First-principles data

## monoclinic GaSbSeTe2 (C2/m, monoclinic)
DFT-LDA results
theoretical band gap: 0.00 eV

## β-quartz germanium dioxide
GGA-PBEsol results
volume: 16.4 Å³/atom
measured: GeO2 (P42/mnm): volume 9.22 Å³/atom (diffraction)

## delafossite AlAuO2 (R-3m, rhombohedral)
MACE-MPA-0 (machine-learned potential) results
shear modulus (Hill average): 72.17 GPa
Young's modulus (Hill average): 189.0 GPa
elastic constant C11: 270.8 GPa
elastic constant C12: 103.5 GPa
elastic constant C13: 85.48 GPa
elastic constant C33: 418.0 GPa

## rhombohedral ZnCoAsBr (R3m, rhombohedral), (0001) plane strained biaxially by -1.2%
GGA-PBE results
density of states within about 0.2 eV of the Fermi level: 0.330 states/eV per atom
mean Fermi velocity: 3.413 10⁵ m/s

## rhombohedral aluminum selenide (Al2Se3) (R3, rhombohedral), (0001) plane strained biaxially by +2.25%
GGA-PBEsol results
mean electron mass: 0.17 m_e

## tetragonal Sn2CaSrO6 (P4/mmm, tetragonal)
MACE-MPA-0 (machine-learned potential) results
shear modulus (Hill average): 82.60 GPa
Young's modulus (Hill average): 208.4 GPa
elastic constant C11: 279.7 GPa
elastic constant C12: 79.65 GPa
elastic constant C13: 77.45 GPa
elastic constant C33: 282.8 GPa

## Mo4S5Te3 (Pm)
PBE+D3(BJ) results
lattice constant a: 5.658 Å
lattice constant b: 3.276 Å
lattice constant c: 12.84 Å
density: 6.466 g/cm³
mean distance to the nearest neighbour: 2.482 Å
β of the conventional cell: 90.09 °

## monoclinic Mo2Ti2ZrHfN6 (Pm, monoclinic), (001) plane strained biaxially by -2%
GGA-PBE results
volume: 10.4 Å³/atom

## cubic Co2FeGe (Fm-3m, cubic), using the FeCo2In cell parameters
GGA-PBE results
remark: doubtful
density of states within about 0.2 eV of the Fermi level: 0.251 states/eV per atom
spin polarisation near the Fermi level: 58.65 %

## tetragonal Al4P2AsSb (P-42m, tetragonal)
r²SCAN results
elastic constant C33: 116.6 GPa
elastic constant C44: 56.22 GPa
Poisson's ratio (Hill average): 0.257
Vickers hardness (empirical estimate): 6.666 GPa
longitudinal speed of sound in a polycrystal: 6.407 km/s
transverse speed of sound in a polycrystal: 3.664 km/s

## trigonal Ga2InScO6 (P-3m1, trigonal)
MACE-MPA-0+D3(BJ) (machine-learned potential) results
lowest optical phonon at the zone centre (negative if imaginary): 94.73 cm⁻¹

## cubic potassium tantalate, +2.4% biaxial strain in (111), no Poisson relaxation
GGA-PBEsol results
remark: doubtful
lowest optical phonon at the zone centre (negative if imaginary): -134.2 cm⁻¹